First-principles data

When B2PAs (space group P-4m2) (under biaxial strain of -1.5% in the (100) plane) is calculated with DFT-r2SCAN (remark: without LO-TO splitting), the highest zone-center phonon frequency is 793 cm⁻¹.

When ordered Hg0.125Zn0.875S0.5Se0.5 (space group P3m1) is calculated with PET-OMat-S (machine-learned potential) (remark: without LO-TO splitting), the highest zone-center phonon frequency is 315 cm⁻¹.

We ran DFT-r2SCAN on tin carbide (space group P3m1) (remark: without LO-TO splitting) and found that its highest zone-center phonon frequency is 665 cm⁻¹.

When BaLaAg2Zn2 (space group P-3m1) is calculated with PET-OMAD-S (machine-learned potential) (remark: without LO-TO splitting), the highest zone-center phonon frequency is 142 cm⁻¹.

When N2H8AtCl (space group F-43m) is calculated with r²SCAN+D3(BJ) (remark: without LO-TO splitting), the highest zone-center phonon frequency is 3280 cm⁻¹.

We ran DFT-HSE06 on LuPd2Sn (space group Fm-3m) (remark: without LO-TO splitting) and found that its highest zone-center phonon frequency is 135 cm⁻¹.

When TeO2 (space group Fdd2) (+3% biaxial strain in the (001) plane, other dimensions held) is calculated with DFT-PBEsol (remark: without LO-TO splitting), the highest zone-center phonon frequency is 709 cm⁻¹. In experiments on TeO2 (P41212), the highest zone-centre phonon is 786 cm⁻¹ (at 85 K, by Raman scattering, on a single crystal).

When NH4At (space group Imm2) (under biaxial strain of +2% in the (001) plane) is calculated with N12 (remark: without LO-TO splitting), the highest zone-center phonon frequency is 3399 cm⁻¹.

When FeCo3Mn4 (space group Im-3m) is calculated with DFT-PBEsol (remark: without LO-TO splitting), the highest zone-center phonon frequency is 321 cm⁻¹.

When BaTiNb2O8 (space group P-3m1) (+3% [11-20] uniaxial strain) is calculated with DFT-PBEsol (remark: without LO-TO splitting), the highest zone-center phonon frequency is 935 cm⁻¹.

When LaCoH6 (space group R-3m) (-1.5% biaxial strain in the (0001) plane) is calculated with DFT-r2SCAN (remark: without LO-TO splitting), the highest zone-center phonon frequency is 1989 cm⁻¹.

When CsSrH2F (space group P4/mmm) (under 0.5 GPa pressure) is calculated with BEEF-vdW (remark: without LO-TO splitting), the highest zone-center phonon frequency is 986 cm⁻¹.